Task: estimate the r2SCAN result for Mn4FeCo3 in #71.
Answer: formation enthalpy -0.17 eV atom⁻¹

Task: estimate the HSE06 result for Li5GaF8 in #212.
Answer: calculated VBM–CBM gap 8.99 eV

Q: What does PBEsol give for the (100) surface of MgGa in I41/a?
A: The surface formation energy is 0.69 J/m2.

Task: estimate the r2SCAN result for fluorite-type PtAl2.
Answer: relative total energy ΔE of the rutile structure 398 meV/atom

Task: estimate the G₀W₀@HSE06 result for AgZn2GaS4 in #121.
Answer: smallest direct quasiparticle gap from G0W0 on top of HSE06 3.20 eV and minimum direct gap minus fundamental gap (G0W0 on HSE06) 0.00 eV

Task: estimate the r2SCAN result for MnP-type PtSi.
Answer: volume per atom 15.1 Å³/atom
When it is measured, the volume is 14.95 Å³/atom (diffraction).

Q: What does HSE06 give for bixbyite-type Fe2O3?
A: The maximum atomic magnetic moment μ_max is 4.01 μB and the magnetisation μ0M is 0.00 T.
As measured, it has an ordered moment of 4.02 μB (for Fe, 10 K, neutron powder diffraction). As measured, Fe2O3 (spinel, Fd-3m) has a saturation magnetisation of 0.524 T (cation-deficient spinel, varies with heat treatment and atmosphere).

Task: estimate the HSE06 result for AgGaSnSe4 in #82.
Answer: calculated smallest direct gap 1.86 eV